Simulation summary

| Crystal | Space group | Functional | Lattice parameter along the a axis [Å] | Lattice parameter c [Å] | lab value |
|---|---|---|---|---|---|
| AgAsSe$_{2}$ | No. 166 | r²SCAN+D4 | 3.876 | 19.488 | a = 3.915, c = 20.376 Å (diffraction) |
| α-Ce$_{3}$Al | - | r2SCAN | 6.764 | 5.335 | a = 7.04, c = 5.45 Å (hexagonal) |